DFT results

## ScAgSe2 (P212121), (010) surface, 9.8 Å film
HISS results
calculated direct gap E<sub>g</sub>,dir: 2.757 eV

## Cd2P3I (C2/c), (010) surface, 13.9 Å film
HSE06 results
calculated direct gap E<sub>g</sub>,dir: 0.887 eV
experiment: bulk Cd2P3I (Cc): band gap = 1.83 eV

## Br<sub>2</sub>HK (100) (I4/mcm, #140), 7.3 Å film
HSE06 results
calculated direct gap E<sub>g</sub>,dir: 5.811 eV

## YAlCO (P63mc), (11-20) surface, 3.4 Å film
r²SCAN+D3(BJ) results
calculated direct gap E<sub>g</sub>,dir: 1.907 eV

## Ac<sub>2</sub>CsF<sub>7</sub> (100) (Cmmm, #65), 3.9 Å film
HSE06 results
calculated direct gap E<sub>g</sub>,dir: 6.924 eV

## In<sub>5</sub>P<sub>3</sub>Sb<sub>2</sub> (100) (C2, #5), 19.4 Å film
LDA results
calculated direct gap E<sub>g</sub>,dir: 0.647 eV

## BeCd<sub>2</sub>SeTe<sub>2</sub> (100) (I-4m2, #119), 10.6 Å film
PBEsol results
calculated direct gap E<sub>g</sub>,dir: 1.299 eV

## Na<sub>2</sub>CN<sub>2</sub> (disodium cyanamide) (C2/m, #12), (100) surface plane, 14.2 Å film
HSE06 results
calculated direct gap E<sub>g</sub>,dir: 3.655 eV

## Al<sub>4</sub>InPSb<sub>4</sub> (100) (I-4, #82), 9.6 Å film
WC results
calculated direct gap E<sub>g</sub>,dir: 0.648 eV

## Ce<sub>2</sub>N<sub>2</sub>Se (10-11) (P-3m1, #164), 9.1 Å film
r²SCAN+D3(BJ)-ATM results
calculated direct gap E<sub>g</sub>,dir: 1.101 eV

## Cl<sub>3</sub>K<sub>2</sub>Rb (Immm, #71)
PBE0@PBE results
calculated direct gap E<sub>g</sub>,dir: 7.136 eV

## Cd<sub>2</sub>ORb<sub>2</sub>Se<sub>2</sub> (010) (C2/m, #12), 4.3 Å film
r²SCAN+D4 results
calculated direct gap E<sub>g</sub>,dir: 1.830 eV